Ti8S3 (C2/m): theory against experiment

Volume: calculated: r²SCAN 15.17 Å³/atom | expt.: 15.41 Å³/atom (diffraction)